Simulation summary

* Ti8Nd8O19Se9 (space group #6): DFT-r2SCAN (remark: 4f moments left out) net magnetization 0.00 Bohr magnetons per atom
* Pb3TlNi4Zr4 (space group #215): r2SCAN with the coupling to phonons r2SCAN Sommerfeld coefficient 15.27 mJ/(mol K²)
* ScLiSe2 (space group #166): r2SCAN+rVV10 theoretical density 4.29 g/cm^3, energy relative to competing phases -70 meV per atom, energy of cohesion 4.65 eV per atom
* Hf3GeO8 (space group #13): DD-r2SCANH with spin-orbit coupling calculated band gap 6.92 eV
* CuKSe (space group #194): an optimally tuned hybrid with spin-orbit coupling calculated band gap 2.10 eV
* Ag3Cs3Sb2 (space group #166): r2SCAN+rVV10 theoretical density 5.54 g/cm^3, energy relative to competing phases -13 meV per atom, energy of cohesion 2.60 eV per atom
* rubidium stannate (space group #63): DFT-r2SCAN ion-clamped dielectric constant 3.03, frequency of the lowest Γ-point optical mode 19 cm-1, maximum phonon frequency ω_max at Γ (with NAC) 705 cm-1
* PbLi6Si2 (space group #164): DFT-PBEsol theoretical density 3.58 g/cm^3, N(E_F) 0.31 per eV per atom
* Tc3Zr3Si2B (space group #189): PBEsol, Reuss's bound at 300 K Reuss-averaged bulk modulus at 300 K (PBEsol) 201 GPa
* LiNaO (space group #194): DFT-HSE06 calculated lowest direct bandgap 4.83 eV
* ZnBa2N2 (space group #139): r2SCAN+rVV10 V/N 22.1 A^3/atom; vs lab value: volume 22.51 Å³/atom (diffraction)
* Zr2Sc2OSe6 (space group #12): r2SCAN+rVV10 formation energy per atom -1.98 eV per atom